OsGa3 (space group P42/mnm) by GGA-PBE => energy of formation -0.3 eV per atom [observed: formation enthalpy = -110 kJ/mol (298 K, direct synthesis calorimetry)]
GaClF2 (space group C2/m, no. 12) by r²SCAN+rVV10 => energy of formation -2.4 eV per atom
Al3B2P3O12(PO4)2 (space group I-4, no. 82) by r²SCAN => energy of formation -2.7 eV per atom
Lu2TiO5 (space group Pnma, no. 62) by r²SCAN => energy of formation -3.7 eV per atom
CrO3 (space group Ama2, no. 40), spin-unpolarized by r²SCAN+U => energy of formation -1.5 eV per atom [observed: CrO3 (Ama2): formation enthalpy = -578 kJ/mol (298 K)]
Th2Po (space group P4/nmm, no. 129) by r²SCAN+rVV10 => energy of formation -0.4 eV per atom
SrHgCl4 (space group I41/a) by r²SCAN+rVV10 => energy of formation -1.9 eV per atom
KLiF2 (space group I-42d, no. 122) by r²SCAN0 => energy of formation -3.1 eV per atom
Ba2IrCd (space group P63/mmc) by r²SCAN => energy of formation -0.2 eV per atom
antiperovskite Sr3PbN by GGA-PBE => energy of formation -0.6 eV per atom
Li10Hg2O7 (space group Fmm2) by r²SCAN => energy of formation -1.7 eV per atom
Li2Ni3RuO8 (space group C2/m, no. 12) by r²SCAN+U => energy of formation -1.3 eV per atom
NaBaTa2O6 (space group P4/mmm, no. 123) by r²SCAN => energy of formation -3.0 eV per atom
AcIBr2 (space group P21/m, no. 11) by rev-vdW-DF2 => energy of formation -2.0 eV per atom
GdCuAs2 (space group P21/m, no. 11) by r²SCAN => energy of formation -0.9 eV per atom
K3NiO2 (space group P4/mmm) by r²SCAN => energy of formation -1.1 eV per atom
V2Ni3Si (space group R-3m) by r²SCAN => energy of formation -0.4 eV per atom
Li4Cr2TcO7 (space group P1, no. 1) by r²SCAN+U => energy of formation -2.2 eV per atom
Lu2Ni2In (space group Cmmm) by r²SCAN => energy of formation -0.6 eV per atom
Ti7F27 (space group P1, no. 1) by r²SCAN+U => energy of formation -3.6 eV per atom
MgZrF6 (space group P42/m, no. 84) by r²SCAN => energy of formation -3.9 eV per atom
LaN (space group Pnma, no. 62) by r²SCAN+rVV10 => energy of formation -1.6 eV per atom [observed: LaN (Fm-3m): formation enthalpy = -72 kcal/mol, or -1.56 eV/atom (298 K)]
Cs2Hg (space group Fm-3m, no. 225) by GGA-PBE => energy of formation -0.2 eV per atom
AgVF7 (space group P21/m, no. 11) by r²SCAN+U => energy of formation -2.3 eV per atom
CsGdHgS3 (space group Cmcm, no. 63) by r²SCAN+rVV10 => energy of formation -1.5 eV per atom
CaPtF6 (space group R-3) by r²SCAN => energy of formation -2.6 eV per atom
Ba2TiVO6 (space group I4mm, no. 107) by r²SCAN+U => energy of formation -3.1 eV per atom
Ta4BeSi (space group P4/nbm) by GGA-PBE => energy of formation -0.5 eV per atom
Ba2Fe4AsP3 (space group Amm2, no. 38) by r²SCAN => energy of formation -0.8 eV per atom
LiClO4 (space group P-1, no. 2) by r²SCAN => energy of formation -0.6 eV per atom [observed: LiClO4 (Pnma): formation enthalpy = -381 kJ/mol, or -0.6581 eV/atom (298.15 K)]
Mo2FeB (space group Cmcm, no. 63) by r²SCAN => energy of formation 0.0 eV per atom
Sm2(OH)3F3 (space group P-6, no. 174) by vdW-DF-cx => energy of formation -2.8 eV per atom